Crystal  Space group  Case  measured  Method  Remark  Result
orthorhombic Cs₂SeS₂  Cmc2₁  -2% uniaxial strain along [001]  -  HSE06  -  longest distance from S to its first shell of neighbours 2.214 Å
Pt5Si2  C2/c  -  -  MACE-MPA-0 (machine-learned potential)  -  formation energy -0.5 eV per atom
B4NP2As  P3m1  -  -  SG4  -  formation energy -0.1 eV per atom
rhombohedral In₃AlP₄  R-3m  -3% uniaxial strain along [0001]  -  r2SCAN  -  lattice constant a 3.848 Å; lattice constant c 36.27 Å; density 5.306 g/cm³; mean distance to the nearest neighbour 2.655 Å; shortest distance from P to its first shell of neighbours 2.565 Å; longest distance from P to its first shell of neighbours 2.766 Å
monoclinic WAs₂  C2/m  -1.2% biaxial strain in the (100) plane  -  PBEsol  -  volume 16 Å³ per atom
BaSrRhH5  Imm2  -  -  vdW-DF-cx  doubtful  hole mass (harmonic mean over directions) 1.681 m_e
tetragonal Li₃PSe₄  I-42m  -  -  vdW-DF3-opt1  -  formation energy -0.8 eV per atom
monoclinic Pb₂SnZnSe₄  Pm  -  -  PET-OMat-S (machine-learned potential)  -  volume 33 Å³ per atom
PdF2-type CoF₂  -  spins up-up-down-down  -  PBEsol  -  mean distance to the nearest neighbour 2.030 Å
tetragonal LaAu₂Li₂  I4/mmm  +0.8% biaxial strain in the (001) plane  -  HISS+SOC  -  volume 22 Å³ per atom
trigonal Na₂LiFeH₆  P-3m1  spins up-up-down  -  LDA (VWN)  -  magnetic moment 0.0 μB per atom
monoclinic Sc₂GeO₅  C2/c  +2% uniaxial strain along [010], other dimensions held  -  PBEsol  -  static dielectric constant 12
hexagonal Ni₃O  P6₃22  -  -  r2SCAN  doubtful  volume 10 Å³ per atom
rhombohedral Hf₅Al₂N₃  R-3m  -0.5% uniaxial strain along [11-20]  -  r2SCAN  -  lattice constant c 50.93 Å; density 11.12 g/cm³; mean distance to the nearest neighbour 2.376 Å; shortest distance from Hf to its first shell of neighbours 2.230 Å; longest distance from Hf to its first shell of neighbours 2.284 Å; mean transverse strain 0.111 %
rhombohedral Sn₄SSe₂Te  R3m  -  -  LDA  -  formation energy -0.4 eV per atom
rhombohedral Al₈As₃Sb₅  R3m  -  -  r2SCAN  -  electron effective mass 0.14 electron masses
monoclinic Na₃CrH₆  C2/m  -1% biaxial strain in the (001) plane  -  HSE06  -  magnetic moment 0.3 μB per atom
tetragonal Na₂SiMoN₄  I-4  -  -  PBEsol+DMFT  -  calculated band gap 2.9 eV
monoclinic YNiIn  C2/m  -  -  LDA  doubtful: it includes the strain energy of another functional's geometry  formation energy -0.5 eV per atom
Hf3ZrSb2As2  P-6m2  -  -  optPBE-vdW  doubtful: it includes the strain energy of another functional's geometry  energy relative to the P3m1 order -0.008 meV/atom
scheelite-type ZrSiO₄  -  +0.75% biaxial strain in the (110) plane  unstrained ZrSiO4 (I41/a): volume 10.09 Å³/atom (diffraction)  rigid-ion Morse (force field)  -  volume 10 Å³ per atom
orthorhombic VCoSi  Pnma  +3% biaxial strain in the (010) plane, other dimensions held  -  r2SCAN  -  mean distance to the nearest neighbour 2.354 Å; shortest distance from Si to its first shell of neighbours 2.259 Å; longest distance from Si to its first shell of neighbours 2.573 Å
orthorhombic Y₂Sc₂BiSe₃  Cmmm  -  -  r2SCAN  -  formation energy -1.7 eV per atom
BaPt3Si  P4/nmm  -  -  HSE06  -  calculated band gap 0.0 eV
spinel MgV2O4  Fd-3m  -  ordered moment 0.47 μB (for V, the component along c, at a low temperature, by neutron diffraction, on a single crystal)  MGGAC  not the ground state  density of states within about 0.4 eV of the Fermi level 0.493 states/eV per atom; spin polarisation near the Fermi level 99.95 %; largest spin moment on one atom 1.859 μB
orthorhombic Ru₂Co₃Ag₃  Pmm2  -  -  HSE12  -  calculated band gap 0.0 eV
Y3GaO6  Cmc21  at 5 GPa  -  PBEsol  -  onset of strong absorption (10 per μm) 4.796 eV; reflectance at 589 nm 13.10 %; refractive index at 589 nm 2.135; extinction coefficient at 589 nm 0.000; refractive index at 193 nm 2.619; extinction coefficient at 193 nm 0.704
orthorhombic GaAlNSb  Pmn2₁  -  -  r2SCAN+D3(BJ)  doubtful: the cell's symmetry or starting geometry may have kept it from a lower structure  reflectance at 589 nm 50.51 %; refractive index at 589 nm 1.716; extinction coefficient at 589 nm 2.548; refractive index at 193 nm 1.388; extinction coefficient at 193 nm 1.913
tetragonal Hf₂Ti₃CN₄  I4mm  -1% biaxial strain in the (110) plane  -  PBEsol  -  strain normal to the (110) plane 0.395 %
tetragonal VIr  -  -  -  MACE-MPA-0 (machine-learned potential)  -  bulk modulus 262 GPa
tetragonal Cu₂PtNiAl₄  P4/mmm  -  -  optPBE-vdW  -  density of states within about 0.4 eV of the Fermi level 0.237 states/eV per atom
orthorhombic IrB  Cmcm  +1.5% biaxial strain in the (010) plane  -  rev-vdW-DF2  -  density of states within about 0.2 eV of the Fermi level 0.111 states/eV per atom